We ran r²SCAN on an In2Al2S5O(100) slab (C2, No. 5) (t_film = 18.1 Å) and found that its calculated smallest direct gap is 1.323 eV.
We ran HSE03 on an In3AlGaN2As3(010) slab (Cm, No. 8) (t_film = 7.8 Å) and found that its calculated smallest direct gap is 1.204 eV.
When a diamond-cubic Ge(110) slab (Fd-3m, No. 227) (4.0 Å thick hydrogen-passivated film) is calculated with SCAN, the calculated smallest direct gap is 2.356 eV.
We ran LDA on 2H-WSSe and found that its calculated smallest direct gap is 1.626 eV. In the lab, WSSe (alloy, P63/mmc) shows an optical gap of 1.77 eV (1 layer, micro-photoluminescence peak).
When a (11-20) thin film of CdZnO2 (roughly 8 angstroms thick, using the ordered phase's crystallographic axes) is calculated with HSE06@PBE, the calculated smallest direct gap is 2.110 eV.
We ran PBE+D3 on a sheet of BiSbTe3 (P2/m) (2 layers) and found that its calculated smallest direct gap is 0.595 eV.
When an alpha-quartz SiO2(0001) slab (t_film = 7.3 Å) is calculated with r²SCAN, the calculated smallest direct gap is 4.268 eV. When bulk SiO2 (P42/mnm) is measured, the optical gap is 8.75 eV (single crystal, 290 K, optical absorption threshold).
We ran r²SCAN on a sheet of α-TiNI (Pmmn) (1 layer) (remark: doubtful: the gap is so narrow that the bands may be crossed or inverted) and found that its calculated smallest direct gap is 0.043 eV.